Simulation summary

According to LDA, Pb3TiZr2O9 (space group Cmmm) (at 6 GPa) has a volume per atom of 12.8 Å³ per atom.
According to PBEsol, Co₂NiPt₃ (space group C2/m, #12) (-1.5% biaxial strain parallel to (001)) has a longest Co bond length in the first coordination shell of 2.719 Å and an ε_zz (z normal to the (001) plane) of 1.538 %.
According to PBEsol, GeNi₄Si₃ (space group Pm, #6) (+2.4% biaxial strain parallel to (001)) has a unit-cell parameter a of 5.307 Å, a cell parameter along the b axis of 3.447 Å, a lattice constant c of 5.440 Å, a ρ of 6.535 g cm⁻³, a mean distance to the closest neighbouring atom of 2.298 Å and a shortest Ni–X distance (X in the first shell) of 2.277 Å.
According to PBE0@PBE, a sheet of WMoSe4 (+3% biaxial strain in its plane) has an ionization potential of 5.87 eV.
According to PBE, iron palladium (FePd) (space group P6₃/mmc, #194) (+2% biaxial strain parallel to (0001)) has a magnetization M of 1.63 μ_B/atom. Measurements on unstrained Fe0.5Pd0.5 (alloy, Fm-3m) find a saturation moment per atom of 1.604 μB.
According to GFN1-xTB (tight binding), zinc-blende titanium monocarbide (space group F-43m, #216) has a longitudinal wave speed c_L in a polycrystal of 7.583 km/s, an isotropic aggregate V_S of 3.160 km/s and a Debye temperature from elastic constants of 465.3 K. Measurements on TiC (Fm-3m) find a longitudinal speed of sound of 10.12 km/s (ceramic, ultrasonic pulse-echo), a transverse speed of sound of 6.1 km/s (ceramic, 96% dense, pulse-echo ultrasonic) and a Debye temperature of 940 K (from elastic constants, per gram-atom of alloy).
According to PBE+D3(BJ), MoS₈W₃ (space group Imm2, #44) (uniaxial [100] strain of +1%) has a longest W bond length in the first coordination shell of 2.412 Å and a mean transverse strain ε_trans of -0.173 %.
According to PBEsol, MgZnSi2O6 (space group Cm) (-1% uniaxial strain along [010]) has a volume per atom of 10.2 Å³ per atom.
At the PBEsol level, Pb2Ge3Si3 (space group Cm) shows an E_form of 0.20 eV per atom.
According to SevenNet-l3i5 (machine-learned potential), AlCu₂IN₂ (space group I-4m2, #119) has a volume per atom of 13.8 Å³ per atom.
According to MACE-MPA-0 (machine-learned potential), Sc3BiO6 (space group R-3) (R3 order with 12% unlike pairs) has a volume per atom of 13.1 Å³ per atom.
According to PBEsol, Li2Ca4ZnCd (space group R-3m) has a volume per atom of 26.8 Å³ per atom.
At the PBEsol level, magnesium silicon nitride (MgSiN₂) (space group R-3m, #166) shows a volume per atom of 8.5 Å³ per atom.
According to PBEsol, VSe (space group Cmcm) (+3% biaxial strain in the (001) plane) has a magnetization M of 0.00 μ_B/atom.
According to r2SCAN, TiSiN2O (space group Cc) (+2.4% biaxial strain in the (010) plane) has an elastic strain energy of 9.992 meV/atom and an average in-plane stress (tensile positive) of 4.978 GPa.
At the LDA level, AlInN₂ (space group P3m1, #156) (+1.5% biaxial strain in (0001), no Poisson relaxation) shows a mean distance to the closest neighbouring atom of 1.957 Å, a shortest N–X distance (X in the first shell) of 1.867 Å and a longest N bond length in the first coordination shell of 2.176 Å.
At the PBE level, O₁₂Sn₃Sr₄Zr (space group Pmmm, #47) (under 2 GPa) shows a CBM effective mass of 0.28 m₀.
According to PBE, Ge₂SeSn₄Te₅ (space group P3m1, #156) (+3% biaxial strain in (0001), no Poisson relaxation) has a direction-averaged hole mass m_h (harmonic mean) of 0.172 m₀, an elastic strain energy of 13.99 meV/atom and an average in-plane stress (tensile positive) of 2.406 GPa.
At the PBEsol level, CdInGaTe4 (space group P222) shows an isotropic aggregate V_S of 1.599 km/s and a Debye temperature from elastic constants of 165.4 K.
According to PET-OMat-S (machine-learned potential), In2PAs (space group P3m1) (-1% uniaxial strain along [0001]) (remark: without LO-TO splitting) has a highest-frequency Γ mode without LO–TO splitting of 290 cm^-1.
At the PBE+D3(BJ) level, MoReSn2S8 (space group P3m1) (-1% biaxial strain in the (0001) plane) shows an ε_zz (z normal to the (0001) plane) of 0.340 %.
According to PBEsol, LaYSc2O6 (space group R32) has a ρ of 5.412 g cm⁻³, a mean distance to the closest neighbouring atom of 2.112 Å, a unit-cell parameter a of 5.677 Å, a lattice constant c of 13.64 Å and an average distance from the Sc site to its 6 nearest neighbors of 2.079 Å.
At the PBEsol level, BC2As (space group Pmm2) shows an isotropic aggregate V_S of 6.444 km/s and a Debye temperature from elastic constants of 1007 K.
According to GFN1-xTB (tight binding), titania(B) (space group C2/m, #12) has a theoretical minimum direct band gap of 2.125 eV. Experimentally, TiO2 (anatase, I41/amd) has a smallest direct gap of 3.5 eV.
According to PBEsol, LiNaO₄W₂ (space group C2/m, #12) (uniaxial [010] strain of +4.5%) has a unit-cell parameter a of 11.12 Å, a cell parameter along the b axis of 2.945 Å, a lattice constant c of 5.008 Å, a ρ of 9.407 g cm⁻³, a mean distance to the closest neighbouring atom of 2.117 Å and a shortest W–X distance (X in the first shell) of 2.087 Å.
According to PBE, Co₂Fe₃Ni (space group P2/m, #10) (+2% biaxial strain parallel to (100)) (remark: doubtful) has an elastic strain energy of 8.475 meV/atom.
At the r2SCAN+D3(BJ) level, ZrSnSe4 (space group P-3m1) shows a volume per atom of 25.9 Å³ per atom.
According to rSCAN, AlHfN₃Ti₃ (space group P-6m2, #187) has a D(E) averaged from about 0.4 eV below to about 0.4 eV above E_F of 0.273 states/eV per atom.
According to PET-MAD-S 1.6 (machine-learned potential), O₅Sr₂TeTi₂ (space group I422, #97) (under 2 GPa) has a volume per atom of 14.7 Å³ per atom.
At the GLLB-SC level, bismuth selenide chloride (BiSeCl) (space group Pnma, #62) (+3.38% shear deformation between [010] and [001]) shows a direction-averaged hole mass m_h (harmonic mean) of 1.196 m₀.
According to PBE+U, Cs₄F₁₂MgNi₃ (space group R-3m, #166) has a largest single-site spin moment (m_max) of 1.840 μ_B.
According to r2SCAN, C₅Si₁₁ (space group Pm, #6) has a D(E) averaged from about 0.4 eV below to about 0.4 eV above E_F of 0.201 states/eV per atom.